Simulation summary

According to PBE+D3(BJ), Mo2SeTe3 (P3m1, No. 156) (+0.75% (0001) biaxial strain) has an a of 3.466 Å, a c-axis length of 13.40 Å, a crystallographic density Dx of 7.789 g/cm^3, an average nearest-neighbor distance of 2.662 Å, a minimum first-shell distance around Se of 2.559 Å and a first-shell Se bond distance (max.) of 2.559 Å. According to PBE+U, CaFeO5Ta (C2/c, No. 15) has an a of 6.995 Å, a lattice constant b of 9.177 Å, a c-axis length of 7.583 Å and a ∠(a, c) of the conventional cell of 115.2 degrees. According to DFT (PBEsol), zinc-blende indium antimonide (F-43m, No. 216) has an a of 6.522 Å, a crystallographic density Dx of 5.664 g/cm^3, an average nearest-neighbor distance of 2.824 Å and a shortest In–X distance (X any atom) of 2.824 Å. In experiments on it, a = 6.48 Å (300 K) and the density is 5.789 g/cm³ (single crystal, 293 K). At the DFT (PBE) level, cubic barium titanate (Pm-3m, No. 221) shows an a of 4.016 Å, a crystallographic density Dx of 5.978 g/cm^3, an average nearest-neighbor distance of 2.174 Å, a minimum first-shell distance around Ba of 2.840 Å and a first-shell Ba bond distance (max.) of 2.840 Å. Experiment gives it a = 4.005 Å (cubic perovskite, above 120 C) and a density of 6.02 g/cm³ (cubic). At the DFT-LDA level, Co3Ni2Si10 (C2/m, No. 12) shows an a of 12.42 Å, a lattice constant b of 3.742 Å, a c-axis length of 9.157 Å, a crystallographic density Dx of 5.162 g/cm^3, an average nearest-neighbor distance of 2.275 Å and a ∠(a, c) of the conventional cell of 119.6 degrees. At the DFT (PBE) level, magnesium tin nitride (R3m, No. 160) (uniaxial [0001] strain of +1%) shows an a of 3.433 Å, a c-axis length of 17.14 Å, a crystallographic density Dx of 4.870 g/cm^3, an average nearest-neighbor distance of 2.069 Å, a minimum first-shell distance around Sn of 2.014 Å and a first-shell Sn bond distance (max.) of 2.163 Å. At the r2SCAN meta-GGA level, In4GaSc3N8 (P3m1) shows an a of 3.502 Å, a c-axis length of 22.10 Å, a crystallographic density Dx of 5.489 g/cm^3 and an average nearest-neighbor distance of 2.093 Å. At the DFT (PBEsol) level, NiO2Rb2 (I4/mmm, No. 139) shows an a of 4.130 Å, a c-axis length of 12.96 Å, a crystallographic density Dx of 3.932 g/cm^3 and an average nearest-neighbor distance of 2.150 Å. As measured, NiO2Rb2 (I4/mmm) has a = 4.166, c = 13.146 Å (diffraction). At the DFT (PBE) level, Mg2SSe (R3m, No. 160) (pressurized to 3 GPa) shows an a of 4.054 Å, a c-axis length of 19.90 Å, a crystallographic density Dx of 2.807 g/cm^3, an average nearest-neighbor distance of 2.455 Å and a mean distance d_avg of the 4 nearest atoms from the Mg site of 2.486 Å. At the DFT (PBE) level, Li6Fe2Zn5 (I-43m) shows an a of 9.126 Å. According to DFT (PBE), F4FeLi (Cmmm, No. 65) (remark: not the ground state) has an a of 6.468 Å, a lattice constant b of 6.888 Å, a c-axis length of 3.078 Å, a crystallographic density Dx of 3.360 g/cm^3 and an average nearest-neighbor distance of 1.961 Å. According to DFT (PBE), As2OSr4 (I4/mmm, No. 139) has an a of 4.883 Å, a c-axis length of 16.45 Å, a crystallographic density Dx of 4.370 g/cm^3 and an average nearest-neighbor distance of 2.757 Å. As measured, it has a = 4.831 Å.